Calculated properties

Calculations on AlSiCN [P3m1, No. 156] with r2SCAN yield a calculated VBM–CBM gap of 3.88 eV.
Calculations on Zn3In2O6 [P1, No. 1] with r2SCAN yield a calculated VBM–CBM gap of 1.22 eV. When Zn3In2O6 (lamellar, wurtzite-type ZnO slabs interspersed with InO3 lamella, R-3m) is measured, the band gap is 2.6 eV.
With HSE06, we obtain for Na4FeAl3O8 [P1] a calculated VBM–CBM gap of 4.88 eV.
With HSE06, we obtain for Rb2KZn2F7 [I4/mmm] a calculated VBM–CBM gap of 6.61 eV.
With HSE06, we obtain for CsSc5Se8 [C2/m, No. 12] a calculated VBM–CBM gap of 1.95 eV.
With r2SCAN+U+rVV10, we obtain for Co2P2O7 [C2/m, No. 12] a calculated VBM–CBM gap of 3.70 eV.
With r2SCAN+rVV10, we obtain for LiRh2Bi [Fm-3m, No. 225] a calculated VBM–CBM gap of 0.00 eV.
With HSE06, we obtain for Li4CdO3 [R-3m, No. 166] a calculated VBM–CBM gap of 4.13 eV.
Calculations on CaBe2N2 [I4/mcm, No. 140] with r2SCAN yield a calculated VBM–CBM gap of 2.91 eV.
With r2SCAN, we obtain for Cu3NbO4 [I-42m, No. 121] a calculated VBM–CBM gap of 0.00 eV.
With HSE06, we obtain for Ba8As5H [I-4, No. 82] a calculated VBM–CBM gap of 1.85 eV.
Calculations on Mn2CoRhAs2 [Pm, No. 6] with r2SCAN yield a calculated VBM–CBM gap of 0.00 eV.
Calculations on BiInSe3 [P21/m, No. 11] with GW (G0W0@HSE06) yield a calculated VBM–CBM gap of 1.51 eV. When BiInSe3 (alloy, R-3m) is measured, the band gap is 0.85 eV (film, optical).
Calculations on Hg2Cd2ZnTe5 [I-4m2, No. 119] with r2SCAN+rVV10 yield a calculated VBM–CBM gap of 0.46 eV.
With r2SCAN, we obtain for KY2CuSe4 [Cmcm, No. 63] a calculated VBM–CBM gap of 1.10 eV.
Calculations on LiGaH4 [Cmcm, No. 63] with HSE06 yield a calculated VBM–CBM gap of 5.68 eV.
With r2SCANh, we obtain for Cu2Al2Se3S [C2, No. 5] a calculated VBM–CBM gap of 2.42 eV.
Calculations on LaIrO3 [Pnma, No. 62] with HSE06 yield a calculated VBM–CBM gap of 2.30 eV.
Calculations on Cs2Pb2O3 [I213] with GW (G0W0@HSE06) yield a calculated VBM–CBM gap of 3.37 eV.
With r2SCAN, we obtain for Y2ZnSi3 [Imm2, No. 44] a calculated VBM–CBM gap of 0.00 eV.
With DD-r2SCANH with spin-orbit coupling, we obtain for As2S5 [Fdd2, No. 43] a calculated VBM–CBM gap of 3.47 eV. Measurements on As2S5 (amorphous) find an optical gap of 2.2 eV (optical absorption edge).
With HSE06, we obtain for Li3Ca2SbO6 [C2/m, No. 12] a calculated VBM–CBM gap of 5.03 eV.
Calculations on half-Heusler LiZnAs [F-43m] with HSE06 yield a calculated VBM–CBM gap of 1.59 eV. When it is measured, the band gap is 1.51 eV (300 K, optical absorption edge).
With r2SCAN+rVV10, we obtain for SnTe5 [P-3m1] a calculated VBM–CBM gap of 0.00 eV.
Calculations on MgHgZn2Se4 [I-42m, No. 121] with GW (G0W0@HSE06) yield a calculated VBM–CBM gap of 2.44 eV.
With HSE06, we obtain for MgMnTe2 [P-4m2, No. 115] a calculated VBM–CBM gap of 3.26 eV.
With G0W0 with spin-orbit coupling, we obtain for Cd2Si2AsP3 [C2, No. 5] a calculated VBM–CBM gap of 2.02 eV.
Calculations on GaSiO3 [P-31m, No. 162] with DD-r2SCANH with spin-orbit coupling yield a calculated VBM–CBM gap of 6.90 eV.
Calculations on Sr2WO5 [C2/m] with HSE06 yield a calculated VBM–CBM gap of 4.16 eV. Measurements on Sr2WO5 (Pna21) find a band gap of 4.0 eV (powder, UV-vis diffuse reflectance).
Calculations on Cu15Be [Im-3m, No. 229] with r2SCAN yield a calculated VBM–CBM gap of 0.00 eV.
With revTPSS, we obtain for Th2TiAl3 [R-3m] a calculated VBM–CBM gap of 0.00 eV.
Calculations on AlGeTe [R-3m] with r2SCAN+rVV10 yield a calculated VBM–CBM gap of 0.88 eV.